r2SCAN predicts that scheelite-type CaZnF4 has a hole polaron level depth (ε_pol − E_VBM) of 4.54 eV and a self-trapped hole (STH) binding energy of 1.549 eV. r2SCAN gives CaScPd2 [P4/mmm] (face: (0 0 1)) a (001) surface energy (lowest-energy termination) of 0.91 J/m^2 and a Φ_(001) (most stable termination) of 3.22 eV. the study of doping limits (r²SCAN+rVV10, against HSE06's band edges) gives Bi3ScS6 (bismuth scandium sulfide) [R-3, no. 148] an n-type pinning energy below the CBM of 0.41 eV, a p-type dopability limit above the valence band edge of 0.62 eV and a larger of the n-type and p-type doping limits of 0.62 eV. In experiments on FeWO4 (P2/c), the volume is 11.66 Å³/atom (diffraction). r²SCAN+rVV10 predicts that ferberite (ferrous tungstate) has a volume of 10.9 A^3/atom. r2SCAN gives NiPdP (nickel palladium phosphide) [P-62m, no. 189] a magnetization M of 0.00 Bohr magnetons per atom. r2SCAN gives HfZr2O6 [Pnnm] a density ρ of 6.61 g/cm3, an energy relative to competing phases of 56 meV/atom and a cohesive energy of the solid of 7.57 eV atom⁻¹. r2SCAN predicts that La2MoN3 [Immm] has a bulk modulus of 154 GPa. r2SCAN gives the (01-11) surface plane of BiGaO3 (bismuth gallium oxide) [R3m, no. 160] a surface formation energy of 1.02 J/m^2. r2SCAN gives the (015) surface of Mo3Mn3B8 [Pmm2] a surface formation energy of 2.23 J/m^2. r²SCAN+rVV10 gives Hf7N8 (hafnium nitride) [P-1, no. 2] a Wulff shape elongation of 1.02, a flatness of the Wulff polyhedron of 1.04, a proportion of the equilibrium particle surface occupied by the dominant facet type of 29 %, an average surface energy γ_avg of the Wulff particle of 1.93 J/m^2, a formation energy of a 5 nm nanoparticle of -1.778 eV atom⁻¹ and a sphericity of the Wulff shape of 0.84. r²SCAN+rVV10 gives the (11-22) surface plane of Sc5Pb3 intermetallic [P6_3/mcm, no. 193] a surface formation energy of 1.25 J/m^2. r²SCAN+rVV10 predicts that NaGaGeS4 [I-4] has a formation energy of -0.82 eV atom⁻¹. r²SCAN+rVV10 predicts that ordered BeTe0.75Se0.25 [I-42m, no. 121] has a modulus of rigidity of 46 GPa and an elastic modulus (E) of 112 GPa. DD-RSH-CAM with spin-orbit coupling predicts that BaZnSiO4 (barium zinc orthosilicate) [P6_3, no. 173] has a calculated E_g of 7.64 eV. r²SCAN+rVV10 predicts that the (110) surface plane of CuZn2AlSe4 (copper zinc aluminum selenide) [I-42m, no. 121] has a surface formation energy of 0.60 J/m^2. r²SCAN+rVV10 predicts that Dy2Te5O13 [P-1, no. 2] has a formation energy of -1.93 eV atom⁻¹.